Simulation summary

| compound | symmetry | system | functional | remark | energy of formation [eV/atom] | lab value |
|---|---|---|---|---|---|---|
| monoclinic yttrium tantalum oxide (YTaO4) | P2_1 | - | r²SCAN | - | -3.52 | YTaO4 (M' monoclinic, P2/c): formation enthalpy -2067 kJ/mol (powder, 298 K, oxide melt solution calorimetry with literature oxide enthalpies) |
| triclinic indium hafnium tin oxide (In4Hf2SnO12) | P1 | - | SCAN | doubtful: it includes the strain energy of another functional's geometry | -2.47 | - |
| rhombohedral Nb2IrGa3 intermetallic | R-3m | - | DFT-LDA | doubtful: it includes the strain energy of another functional's geometry | -0.41 | - |
| tetragonal LaCoSn intermetallic | P4/nmm | - | MACE-MPA-0 (machine-learned potential) | - | -0.47 | - |
| orthorhombic TaTiCo3Al3 intermetallic | Pmm2 | - | r²SCAN | doubtful: the cells may be in different spin or electronic states, so their differences needn't come from the stated change | -0.18 | - |
| trigonal molybdenum chromium ruthenium nitride (Mo2CrRuN4) | P3m1 | P3m1 site ordering, fraction of unlike pairs = 4% | HSE | doubtful: it includes the strain energy of another functional's geometry | 0.01 | - |
| rhombohedral Co2NiCu2 intermetallic | R-3m | - | r²SCAN | doubtful: it includes the strain energy of another functional's geometry | 0.06 | - |
| orthorhombic SSe4Sr5 | Immm | - | SevenNet-0 (machine-learned potential) | - | -2.08 | - |
| monoclinic AlS2Sc4Se | P2/m | - | vdW-DF2 | - | -1.44 | - |
| rhombohedral bismuth rhodium fluoride (BiRhF6) | R-3 | - | r²SCAN | doubtful: it relaxed to a cell whose proportions differ from the given one's by over 8% | -2.17 | - |
| HfMnRhFe | P4222 | - | r²SCAN | doubtful: it includes the strain energy of another functional's geometry | -0.31 | - |
| monoclinic barium tin copper selenide (BaSnCuSe3) | P2_1/m | - | BEEF-vdW | doubtful: it includes the strain energy of another functional's geometry | -0.87 | - |